{"formula": "NbWSe₄", "case": "sheet", "xc": "PBE+SOC", "computed band gap [eV]": 0.0}
{"formula": "Cd₄SSe₂Te", "sg": "Pmm2", "xc": "DFT-LDA", "computed band gap [eV]": 0.0}
{"formula": "TlSe-type In₀.₅Ga₀.₅Se", "sg": "I4/mcm", "case": "+1.5% biaxial strain in the (110) plane", "xc": "hybrid DFT (HSE06)", "computed band gap [eV]": 0.3}
{"formula": "TiGe", "sg": "F-43m", "case": "on the lattice of SnGe", "xc": "hybrid DFT (HSE06)", "computed band gap [eV]": 0.9}
{"formula": "TiSiO₄ (titanium orthosilicate)", "sg": "Cmmm", "xc": "WC", "computed band gap [eV]": 1.1}
{"formula": "InAlP2", "sg": "P3m1", "case": "+1% biaxial strain in the (11-20) plane", "xc": "PBE0@PBE", "computed band gap [eV]": 2.7, "observed": "Al0.5In0.5P (alloy, F-43m): smallest direct gap 2.69 eV (film, 5 K)"}
{"formula": "2H-silicon", "case": "+1.2% biaxial strain in the (0001) plane", "xc": "hybrid DFT (HSE06)", "computed band gap [eV]": 1.0, "observed": "unstrained Si (4-layer polytype, P63/mmc): band gap 1.2 eV (optical transmission)"}
{"formula": "GaAlO₃", "sg": "R3c", "xc": "HSE06@PBE", "computed band gap [eV]": 5.3, "observed": "GaAlO3 (alloy, R-3c): band gap 6.45 eV (film, XPS energy-loss onset)"}
{"formula": "VNb5N6", "sg": "P-6m2", "case": "+1% biaxial strain in the (11-20) plane", "xc": "DFT (PBE)", "computed band gap [eV]": 0.0}
{"formula": "SnGeBi4Se4Te4", "case": "sheet", "xc": "HSE06@PBE", "remark": "doubtful: the step to a band edge, which was taken from another method's bands, may not hold here", "computed band gap [eV]": 0.3}
{"formula": "FePdAgIn", "sg": "F-43m", "case": "at 4 GPa", "xc": "AM05", "computed band gap [eV]": 0.0}
{"formula": "Mo₃Nb₂VS₁₂", "case": "sheet, +3% biaxial strain in its plane", "xc": "GFN1-xTB (tight binding)", "computed band gap [eV]": 0.0}
{"formula": "Ca₂RuO₄ (dicalcium ruthenate)", "sg": "Cmce", "xc": "rSCAN", "computed band gap [eV]": 0.0}
{"formula": "Pb₂TiSnO₆", "sg": "Pmm2", "case": "-0.5% biaxial strain in the (001) plane", "xc": "revPBE", "computed band gap [eV]": 1.9}
{"formula": "BiSb3Te6", "case": "sheet", "xc": "HSE06@PBE", "computed band gap [eV]": 1.2}
{"formula": "HgSiSb2", "sg": "R3m", "case": "on the lattice of PbSiSb2", "xc": "PBE+D3(BJ)", "computed band gap [eV]": 0.0}